Computed values

crystal; symmetry; experimental value; theory; result
CoFeRhSe₄; P4₁22; -; r2SCAN; "Se 4p orbital occupancy per atom 4.5; centroid of the occupied Se 4p PDOS (E_VBM = 0) -3.93 eV"
Ca₃GeO₄Cl₂; Pnma; volume 17.28 Å³/atom (295 K, diffraction); r2SCAN; volume per atom 17.2 A^3/atom
Sr2Ag3GaSn4; P-4m2; -; r2SCAN; electronic density of states at the Fermi level N(EF) 0.27 per eV per atom
LaAuIn₃; I4mm; -; r2SCAN; computed energy gap including spin-orbit interaction 0.00 eV
TlGeIO₆; P312; -; r2SCAN; "electron density-of-states effective mass 0.46 m_e; conduction band effective density of states Nc at 300 K 7.8e+18 per cm³; energy separation between the two lowest conduction bands 3.37 eV; mh 0.84 m_e; mh* (DOS) 1.5 m_e; VB effective density of states at 300 K 4.5e+19 per cm³"
La₈Ga₂Sn; C2/m; -; r2SCAN; "real permittivity ε′ at 633 nm -7.2; ε2 at 633 nm 24"
Y₃SnTe₂; Immm; -; r2SCAN+rVV10; "average atomic basin volume of yttrium from Bader analysis 17.2 Å^3; average atomic basin volume of tin from Bader analysis 42.6 Å^3; average atomic basin volume of tellurium from Bader analysis 41.2 Å^3"
La₄CoSn₂; P2₁/m; -; r2SCAN; computed energy gap 0.00 eV
La₂Ti₂O₅S₂; I4/mmm; -; r2SCAN; "O 2p orbital occupancy per atom 4.8; centroid of the occupied O 2p PDOS (E_VBM = 0) -3.55 eV; S 3p orbital occupancy per atom 4.6; centroid of the occupied S 3p PDOS (E_VBM = 0) -1.43 eV"
ScTiPd₄; Cmcm; -; r2SCAN; "NN Ti–Pd separation 2.61 Å; NN Sc–Pd separation 2.72 Å; first-neighbor distance r(Pd–Pd) 2.73 Å"
Lu₂Ni₂In; P4/mbm; -; r2SCAN; electronic density of states at the Fermi level N(EF) 0.53 per eV per atom
Y₂MgCo₂; C2/c; -; r2SCAN; "shear modulus μ 29.7 GPa; elastic modulus (E) 76.0 GPa; Poisson's coefficient ν 0.28; calculated density 5.15 g/cm3; B 55.6 GPa; universal anisotropy index A^U 0.49"